Calculated properties

LiVOsSn (F4̄3m) was studied in r²SCAN, where its average volume per atom equals 14.8 Å3/atom.
Within GGA-PBEsol, BaCuSeF (P4/nmm) is found to have an average volume per atom of 19.6 Å3/atom.
Within GGA-PBEsol, BeMnTe₂ (I4̄2d) is found to have an average volume per atom of 25.3 Å3/atom.
Within GGA-PBEsol, InAl₄NSb₄ (I4̄) (external pressure of 1 GPa) is found to have an average volume per atom of 24.2 Å3/atom.
NiCu₅ (Cmmm) (external pressure of 5 GPa) was studied in AM05, where its average volume per atom equals 10.7 Å3/atom.
Within r²SCAN, Ba2TcSe4 (I4/mmm) (-1.2% biaxial strain in the (100) plane) is found to have an average volume per atom of 27.8 Å3/atom.
Within r²SCAN, ordered In₀.₅Ga₀.₅Sb (Cmmm) (remark: doubtful: it relaxed to a cell whose proportions differ from the given one's by over 8%) is found to have an average volume per atom of 25.4 Å3/atom.
Within BEEF-vdW, ordered SbGaS₀.₅Se₂.₅ (P3̄m1) is found to have an average volume per atom of 26.1 Å3/atom.
TiNi₃ (Pmmn) was studied in MS-PBEl, where its average volume per atom equals 11.5 Å3/atom. In experiments on TiNi3 (P63/mmc), the volume is 11.67 Å³/atom (diffraction).
Bi4As2Se3 (P-3m1) was studied in rev-vdW-DF2, where its average volume per atom equals 28.2 Å3/atom.
GaSc₂N₃ (Cmcm) was studied in r²SCAN, where its average volume per atom equals 12.7 Å3/atom.
Within GGA-PBEsol, MoMnFeZn (F4̄3m) (-4.5% biaxial strain parallel to (001)) is found to have an average volume per atom of 12.3 Å3/atom.
CdBiO₂F (P2₁/m) was studied in HSE06+D3, where its average volume per atom equals 16.5 Å3/atom.
Ti₅WMn₄ (P4/mmm) (external pressure of 4 GPa) was studied in HSE, where its average volume per atom equals 13.3 Å3/atom.
Within r²SCAN, ordered Hf₀.₅Zr₀.₅Mo₂O₈ (C2) (external pressure of 10 GPa) is found to have an average volume per atom of 11.9 Å3/atom.
Within GGA-PBEsol, Mg₂La₂Sb₂As (I4/mmm) is found to have an average volume per atom of 28.1 Å3/atom.
Sc₂InS (R3̄m) was studied in HSE, where its average volume per atom equals 20.8 Å3/atom.
strontium nitride hydride (Sr₂NH) (Fd3̄m) was studied in r²SCAN, where its average volume per atom equals 19.7 Å3/atom.
Within r²SCAN, ordered In₀.₂₅Al₀.₇₅P₀.₇₅Sb₀.₂₅ (Pmm2) is found to have an average volume per atom of 23.8 Å3/atom.
HfTiAsSb (P3m1) (P3m1 order with 12% unlike pairs) was studied in r²SCAN, where its average volume per atom equals 20.7 Å3/atom.
Within r²SCAN, CaCuAs (I4₁md) is found to have an average volume per atom of 20.2 Å3/atom.
Within GGA-PBEsol, Ni₂AgPb (I4/mmm) is found to have an average volume per atom of 14.8 Å3/atom.
MoPtSe₃Te (Cm) was studied in r2SCAN+D3(BJ), where its average volume per atom equals 22.3 Å3/atom.
LiAlSiGeO₆ (P2) (+0.5% biaxial strain parallel to (010)) was studied in GGA-PBEsol, where its average volume per atom equals 14.0 Å3/atom.